First-principles data

formula	space group	method	calculated E_g [eV]	measured
CaBrCl	Pnma, No. 62	r2SCAN+rVV10	4.76	-
Gd2CCl	R-3m, No. 166	r²SCAN	0.00	-
Na2Zn3O4	C2/m	HSE	2.59	-
LuAl3Se6	P-31m, No. 162	r2SCAN+rVV10	1.46	-
Ba3SrCa2W2O12	P1, No. 1	GW (G0W0 from r2SCAN)	4.86	-
NaAuTe	P6_3/mmc, No. 194	HSEsol	0.00	-
LaHfTaO6	Cm, No. 8	HSE	4.90	-
AgCoCl2	P-3m1, No. 164	HSE	1.26	-
Cs2CuTaS4	Fddd, No. 70	r2SCAN+rVV10	2.51	-
Co2V3O10	P-1, No. 2	r²SCAN	0.00	-
half-Heusler HfRhAs	F-43m	HSE	0.99	-
NaF	R3m, No. 160	DD-r2SCANH	12.86	NaF (Fm-3m): band gap 11.5 eV
BaMgGe	P4/nmm, No. 129	HSE	0.00	-
V2RuB2	P4/mbm, No. 127	r²SCAN	0.00	-
Ba2AsI	R-3m, No. 166	HSE	1.91	-
Tl3OI	R-3m, No. 166	HSE	1.55	-
rhombohedral ZnIn2S4	R3m	HSE	1.10	band gap 2.99 eV (single crystal, 91 K, optical absorption)
Ir2P3H9	R32	HSE	2.41	-
KAuF4	I4/mcm	GGA-PBE	2.41	-
ZrSnSe2S	Pnma, No. 62	HSE06+D3	1.15	-
Nb3N5	Cmcm, No. 63	r²SCAN	1.11	-
Bi2GeTe4	R-3m	HSE06 with spin-orbit coupling	0.00	band gap 0.2 eV
RbPt3Hg4Bi	P6/mmm, No. 191	r²SCAN	0.00	-
ZnMoN2	P63mc	r²SCAN	0.07	-
NiS2	C2/m, No. 12	GGA-PBE	0.31	NiS2 (vaesite, Pa-3): band gap 0.3 eV (300 K, approximate value)
CoMnFe4O8	F-43m	r2SCAN+U	1.21	-
Li3Zn2B2O5(BO3)	Cm, No. 8	HSE	5.28	-
CaTiO3	R-3, No. 148	GGA-PBE	3.69	CaTiO3 (Pnma): band gap 3.5 eV (powder)
Sr2NiIrO6	C2/m, No. 12	r2SCAN+U	0.83	-
γ-MnO2	C2/m, No. 12	GGA-PBE	0.44	MnO2 (pyrolusite, P42/mnm): band gap 0.25 eV
HfZr2O5Te	P-3m1	HSE	0.56	-
tetragonal Rb2KInF6	-	HSE	7.56	-